crystal  space group  system  functional  remark  result  measured
Pb2GeO4  Fddd  -  PBEsol0  -  computed band gap 3.61 eV  -
SrAu3  R-3m  -  PET-OMat-S (machine-learned potential)  -  average volume per atom 24.7 A^3/atom  -
La2PtPd2 (001) surface  Immm  8.0 Å film  r2SCAN+rVV10  -  computed band gap 0.00 eV  -
RbBaRhF6  F-43m  Cl_F, 16.7% Cl  PBEsol+DMFT  -  highest long-lived on-site d-electron moment in the paramagnetic (PM) phase 0.000 μ_B; largest instantaneous d-shell magnetic moment 0.874 μ_B  -
Nb4O5  P42/nmc  Zr_Nb, 1 in 16  DFT-HSE06  -  near-Fermi-level density of states (DOS, window half-width ≈ 0.4 eV) 0.187 states/eV per atom  -
Ba5V5O14  P-3m1  C substituting for O (2-fold site), 1 in 14  DFT-HSE06  -  near-Fermi-level density of states (DOS, window half-width ≈ 0.4 eV) 0.011 states/eV per atom; total spin moment m_s of the cell 5 μ_B; largest on-site spin moment 1.671 μ_B  -
ε-MoO3  -  Sn_Mo, 1 in 8  vdW-DF  -  total spin moment m_s of the cell 2 μ_B; largest on-site spin moment 0.910 μ_B  -
ZrSe2  R-3m  isolated sheet, 3 layers  TASK  -  IP 6.06 eV  ZrSe2 (P-3m1): ionisation energy = 6.12 eV (single crystal, (001) face, photoemission)
Hf3S4Se2  P31m  sheet, 3 layers  rVV10  -  computed band gap 0.93 eV  -
Mg2Hf2Zr  I4/mmm  neutral Mg vacancy, 25-atom cell  r2SCAN+SOC  -  near-Fermi-level density of states (DOS, window half-width ≈ 0.4 eV) 0.735 states/eV per atom  -
CaLaPt4  F-43m  Pd_Pt, 1 in 16  DFT-r2SCAN  -  substitution energy 0.45 eV  -
Ge7C  Imm2  neutral Ge vacancy (site 5 of 7), 32-atom cell, C-rich  PET-MAD-S 1.6 (machine-learned potential)  -  ΔE_f 2.55 eV  -
NbW3 (110) surface  Fm-3m  9.0 Å film  r2SCAN+SOC  -  surface energy 3.26 J/m²  -
CaNi2Ga2  P4/nmm  -  DFT-HSE06  -  computed band gap 0.00 eV  -
Ta2VC2Si  I4mm  v_Si (q = 0), 30-atom cell, from the pure elements  MACE-MPA-0 (machine-learned potential)  -  ΔE_f 1.26 eV  -
Hf2BN  Cmcm  neutral Hf vacancy (5-fold site), 32-atom cell  DFT-HSE06  -  near-Fermi-level density of states (DOS, window half-width ≈ 0.4 eV) 0.202 states/eV per atom  -
CoCr2Te4 (110) surface  C2/m  11.2 Å film  r2SCAN+rVV10  -  near-Fermi-level density of states (DOS, window half-width ≈ 0.2 eV) 0.430 states/eV per atom; spin polarisation near the Fermi level 37.08 %; largest on-site spin moment 3.519 μ_B  -
Sc2SiO5  I41/amd  -  DFT-r2SCAN  -  a-axis lattice constant 5.598 Å; c-axis lattice parameter 12.74 Å  -
Be2SnGeP4 (100) surface  I-4  10.5 Å film  DFT-HSE06  doubtful: the cells may differ in a second way, such as a distortion that only some of them made, so their differences needn't come from the stated change  IP 5.37 eV  -
Sc2Pt4AlSi  Amm2  (010) surface, 5.3 Å film  DFT-HSE06  -  computed band gap 0.00 eV  -
YAuCuSi2  -  (100) film, about 10 Å thick  vdW-DF3-opt2  -  work function φ 4.44 eV  -
BaSr3Pd  Pm-3m  Rb substituting for Ba, 1 in 8  MS0  -  near-Fermi-level density of states (DOS, window half-width ≈ 0.4 eV) 0.819 states/eV per atom  -
Sr2CaZn3Sn4  P-4m2  Zn_Sn (q = 0) (site 2 of 3), 30-atom cell, from the pure elements  MACE-MPA-0 (machine-learned potential)  -  ΔE_f 0.25 eV  -
Sc2ZrN3  P-3m1  Pb_Zr, 1 in 4  DFT (LDA)  doubtful: it includes the strain energy of another functional's geometry  substitution energy 7.89 eV  -
MgZn6Te7  R3m  -  DFT-HSE06  -  computed maximum bandgap in the neighbourhood of the Fermi energy 2.344 eV; computed HOMO-LUMO gap 2.344 eV  -
La3Cu8Zn  P3m1  V_La (q = 0) (next to 12 Cu and 4 La), 36-atom cell, from the pure elements  DFT-HSE06  doubtful: it includes the strain energy of another functional's geometry  ΔE_f 0.29 eV  -
Ba8ZnGa2  C2/m  (110) surface, 5.5 Å film  DFT-r2SCAN  -  near-Fermi-level density of states (DOS, window half-width ≈ 0.2 eV) 0.988 states/eV per atom  -
Cu2O3 (110) surface  Fdd2  3.7 Å film  mBEEF  doubtful: it includes the strain energy of another functional's geometry  surface energy 1.50 J/m²  -
Y8Te  P-62m  Lu_Y (12-fold site), 1 in 24  DFT-r2SCAN  -  near-Fermi-level density of states (DOS, window half-width ≈ 0.4 eV) 1.117 states/eV per atom  -
LiCdInSe3 (010) surface  Cm  4.2 Å film  DFT-PBEsol  -  surface energy 0.32 J/m²  -
AlB2-type VB2  P6/mmm  Cr_V, 1 in 8  DFT-r2SCAN  -  substitution energy 1.60 eV  -
2H-ScCuO2  P63/mmc  Re_Sc, 12.5% Re  TASK  -  total spin moment m_s of the cell 2 μ_B; largest on-site spin moment 1.738 μ_B  -